| Crystal | Symmetry | Case | Functional | Remark | Result | measured |
|---|---|---|---|---|---|---|
| Cs4Au2AsBi | Amm2 | Ge substituting for Bi, 1 in 4 | DFT (PBEsol) | - | substitution energy E<sub>sub</sub> 1.0 eV | - |
| Mo2 S1 Se2 Te1 | Pmn2<sub>1</sub>, #31 | neutral Te vacancy, 24-atom supercell, referenced to the pure elements | r2SCAN+rVV10+SOC | - | defect formation energy 2.2 eV | - |
| As1 Cu3 K1 P1 Rb2 | R3m, #160 | - | HSE12 | doubtful: it includes the strain energy of another functional's geometry | energy relative to the composition-weighted average of Rb<sub>2</sub>KCu<sub>3</sub>As<sub>2</sub> and Rb<sub>2</sub>KCu<sub>3</sub>P<sub>2</sub> in their R-3m forms -0.002 meV per atom | - |
| Ga1 Nb6 Pd1 | Pm-3, #200 | - | AM05 | - | D(E) averaged from about 0.4 eV below to about 0.4 eV above E<sub>F</sub> 1.226 states/eV per atom | - |
| Al5 Co4 Rh1 | P4/mmm, #123 | (1 0 1) facet, film thickness 11.2 Å | r2SCAN+rVV10 | - | D(E) averaged from about 0.2 eV below to about 0.2 eV above E<sub>F</sub> 0.329 states/eV per atom; electron spin polarization in an energy window around E<sub>F</sub> 27.74 %; highest spin moment of any atom 1.809 μ_B | - |
| Pt3Al | P4/mbm | - | BLYP | - | D(E) averaged from about 0.4 eV below to about 0.4 eV above E<sub>F</sub> 0.536 states/eV per atom | - |
| ordered GaTe<sub>0.25</sub>Se<sub>0.75</sub> | P2<sub>1</sub>/m, #11 | neutral Ga interstitial, 32-atom supercell, referenced to the pure elements | r2SCAN+D3(BJ) | - | defect formation energy 1.8 eV | - |
| Be1 C1 N2 | I-4m2, #119 | - | r2SCAN+rVV10 | - | E<sub>f</sub> -0.6 eV/atom | - |
| InGeTe | R-3m | sheet, 2 layers | MACE-MPA-0+D3(BJ) (machine-learned potential) | - | cleavage energy 0.3 J/m^2 | - |
| Cu4Zn2SiGeSe8 | Amm2 | - | PET-OMAD-S+D3(BJ) (machine-learned potential) | - | E<sub>f</sub> -0.3 eV/atom | - |
| Cu1 Pt2 Ti1 | I4/mmm, #139 | (1 0 0) facet, film thickness 7.8 Å | DFT-LDA | - | D(E) averaged from about 0.2 eV below to about 0.2 eV above E<sub>F</sub> 1.058 states/eV per atom | - |
| ordered Hg<sub>0.5</sub>Zn<sub>0.5</sub>Te | P1, #1 | - | rVV10 | - | calculated HOMO-LUMO energy gap ΔE<sub>HL</sub> 0.114 eV | - |
| O5 P1 W1 | C2/c, #15 | O-site N (site 3 of 3), 1/20 substitution | HSE06 hybrid DFT | - | D(E) averaged from about 0.4 eV below to about 0.4 eV above E<sub>F</sub> 0.187 states/eV per atom | - |
| BaPdIn | C2/m | (001) surface, 11.4 Å film | r2SCAN meta-GGA | - | average distance from each atom to its closest neighbor 2.801 Å; slab thickness between the outermost nuclei 9.555 Å; shortest nearest-neighbor distance 2.702 Å | - |
| h-TiAl<sub>2</sub> | - | Al-site Li (site 1 of 3), 1/24 substitution | SevenNet-l3i5 (machine-learned potential) | - | substitution energy E<sub>sub</sub> 0.8 eV | - |
| Ag3 K1 O6 Rb2 | P2/m, #10 | - | vdW-DF-C09 | - | calculated E<sub>g</sub> 0.5 eV | - |
| Fe2 Mn1 Ni1 Pt2 | P4/mmm, #123 | (1 1 0) facet, film thickness 7.6 Å | DFT (PBEsol) | not the ground state | D(E) averaged from about 0.2 eV below to about 0.2 eV above E<sub>F</sub> 0.939 states/eV per atom; electron spin polarization in an energy window around E<sub>F</sub> -44.53 %; highest spin moment of any atom 4.030 μ_B | - |
| A15 Ta | - | - | DFT (PBEsol) | - | cell volume per atom 18 Å³ per atom | Ta (P-421m): volume = 18.44 Å³/atom (295 K, diffraction) |
| Mn1 Pd10 | C2/m, #12 | - | DFT (PBEsol) | - | D(E) averaged from about 0.4 eV below to about 0.4 eV above E<sub>F</sub> 1.422 states/eV per atom; electron spin polarization in an energy window around E<sub>F</sub> 10.13 %; G<sub>VRH</sub> 61.91 GPa; Young's modulus (Voigt–Reuss–Hill average) 168.0 GPa; highest spin moment of any atom 3.872 μ_B; Voigt-Reuss-Hill Poisson ratio ν<sub>VRH</sub> 0.356 | - |
| As1 Ga1 In7 Sb7 | Cm, #8 | neutral Sb vacancy (site 5 of 7), calculated in a cell of 48 atoms | DFT-LDA | - | calculated HOMO-LUMO energy gap ΔE<sub>HL</sub> 0.000 eV | - |
| Au2 Cu1 Ni3 Sn6 | P-3m1, #164 | neutral Ni vacancy (next to 2 Au and 6 Sn), 36-atom supercell, referenced to the pure elements | DFT (PBEsol) | - | defect formation energy 0.6 eV | - |
| Al3 Ir1 Ni1 Pd1 Zr3 | P-6, #174 | - | DFT (PBEsol) | - | D(E) averaged from about 0.4 eV below to about 0.4 eV above E<sub>F</sub> 0.480 states/eV per atom; energy relative to the composition-weighted average of Zr<sub>3</sub>Ir<sub>2</sub>PdAl<sub>3</sub> and Zr<sub>3</sub>Ni<sub>2</sub>PdAl<sub>3</sub> in their P-62m forms -5.619 meV per atom | - |
| Ag1 Au4 Ba2 Si3 | P-4m2, #115 | neutral Ba vacancy, 30-atom supercell, referenced to the pure elements | WC | doubtful: it includes the strain energy of another functional's geometry | defect formation energy 4.6 eV | - |
| Au4In5Sn3 | I-42m | - | HSE12s | - | calculated E<sub>g</sub> 0.0 eV | - |
| C5 Hf1 Ta4 | I4/m, #87 | (1 1 0) facet, film thickness 10.0 Å | DFT (PBEsol) | - | work function φ 3.9 eV | - |
| Cr1 Mo3 Nb4 | P4/mmm, #123 | (1 1 0) facet, film thickness 4.5 Å | HSE12 | doubtful: it includes the strain energy of another functional's geometry | surface energy 2.5 J/m^2 | - |
| C3 N6 Sc2 | R-3c, #167 | - | DD-RSH-CAM | - | calculated largest gap near E<sub>F</sub> 5.989 eV; calculated HOMO-LUMO energy gap ΔE<sub>HL</sub> 5.989 eV | - |
| Cd1 Sb2 | I4<sub>1</sub>22, #98 | neutral Cd interstitial, Cd-rich environment, 24 atoms per supercell | DFT-LDA | doubtful: it includes the strain energy of another functional's geometry | defect formation energy 0.4 eV | - |
| Chevrel-phase Mo<sub>3</sub>Se<sub>4</sub> | - | Se-site Te (3-fold site), 1/16 substitution | DFT-LDA | doubtful: it includes the strain energy of another functional's geometry | substitution energy E<sub>sub</sub> 0.5 eV | - |
| Fe1 Ga1 Pt3 | C2/c, #15 | (0 0 1) facet, film thickness 4.4 Å | SevenNet-0 (machine-learned potential) | - | surface energy 1.3 J/m^2 | - |
| Cu4 P2 Sc1 | R-3m, #166 | - | DFT-LDA | doubtful: it includes the strain energy of another functional's geometry | E<sub>f</sub> -0.5 eV/atom | - |
| La7 Pt2 Te2 | Imm2, #44 | La-site Sr (3-fold site), 1/21 substitution | HISS | - | D(E) averaged from about 0.4 eV below to about 0.4 eV above E<sub>F</sub> 0.745 states/eV per atom | - |